Computed values

We ran DFT-r2SCAN on AlAu8 (space group C2/m) (remark: doubtful) and found that its DOS near E_F (about ±0.2 eV) is 0.297 states/eV per atom.
When MgSr2H6 (space group P-3m1) is calculated with DFT-HSE06, the calculated bandgap energy is 3.7 eV.
When PNO2F6 (space group C2/m) (-1% (001) biaxial strain) is calculated with BLYP+D3(BJ), the E_strain is 0.392 meV/atom and the average of the two in-plane principal stresses (tension taken as positive) is -0.546 GPa.
When MoSi3C4 (space group Fmm2) (ordered, space group Amm2) is calculated with vdW-DF, the DOS near E_F (about ±0.4 eV) is 0.514 states/eV per atom.
We ran MACE-MPA-0 (machine-learned potential) on SnNi6Sc4Ge3 (space group Pm) and found that its mean atomic volume is 16 Å3/atom.
When FeRuZrSi (space group F-43m) is calculated with DFT-PBEsol, the formation energy is -0.6 eV/atom.
When Rb3NbO4 (space group I-42m) (+1.5% biaxial strain in the (100) plane) is calculated with SCAN+rVV10, the electron band mass is 0.59 m₀.
When B20 MnSi (space group P213) is calculated with SevenNet-0 (machine-learned potential), the mean atomic volume is 12 Å3/atom. Experiment gives it a volume of 11.82 Å³/atom (diffraction).
When Sn2AgSe3 (space group Immm) (+1% (001) biaxial strain) is calculated with MS0, the DOS near E_F (about ±0.2 eV) is 0.348 states/eV per atom.
When Li2RhGa (space group F-43m) is calculated with rev-vdW-DF2 (remark: without LO-TO splitting), the highest Γ-point phonon frequency is 436 1/cm.
We ran WC on a 2D form of Mo2S3Te and found that its hole eff. mass (directional harmonic avg.) is 3.734 m₀.
We ran DFT-r2SCAN on NbO2 (space group C2/m) and found that its mean atomic volume is 14 Å3/atom. In experiments on NbO2 (I41/a), the volume is 11.71 Å³/atom (diffraction).
We ran DFT-PBEsol on Co2CuAl (space group P4/mmm) and found that its formation energy is -0.2 eV/atom.
When C2N2Se4 (space group P21/c) is calculated with rVV10, the lowest zone-center optical phonon frequency (negative if imaginary) is 23.68 1/cm.
When Hg2SeTe (space group Cm) is calculated with DFT-r2SCAN, the mean atomic volume is 33 Å3/atom.
When W5Ti4Al (space group P4/mmm) is calculated with SevenNet-0 (machine-learned potential) (remark: doubtful: it relaxed to a cell whose proportions differ from the given one's by over 8%; without LO-TO splitting), the highest Γ-point phonon frequency is 330 1/cm.
When WMg3O6 (space group R3) is calculated with DFT-HSE06, the calculated min. direct gap is 4.502 eV.
We ran r2SCAN+D3(BJ)-ATM on Sb4Te2S (space group R-3m) and found that its formation energy is -0.1 eV/atom.
We ran DFT-r2SCAN on Co2MnB4 (space group Immm) and found that its net magnetic moment μ is 0.3 μB/atom.
We ran DFT (LDA) on Cd2MgF6 (space group P-31m) (remark: doubtful: it relaxed to a cell whose proportions differ from the given one's by over 8%) and found that its electron band mass is 0.43 m₀.
We ran PET-OMat-S (machine-learned potential) on CuV3Sc2 (space group R-3m) and found that its lowest zone-center optical phonon frequency (negative if imaginary) is 64.13 1/cm.
When Hg2PoTe (space group P4/mmm) (ε_[110] = +1%, uniaxial) is calculated with DFT-PBEsol (remark: without LO-TO splitting), the highest Γ-point phonon frequency is 115 1/cm.
We ran DFT-PBEsol on Zn3Pt2Ce (space group P6/mmm) (-2% (0001) biaxial strain) and found that its mean atomic volume is 17 Å3/atom.
When 1T-ZrTe2 (+3.6% [11-20]/[1-100] shear strain) is calculated with optPBE-vdW, the calculated bandgap energy is 0.0 eV.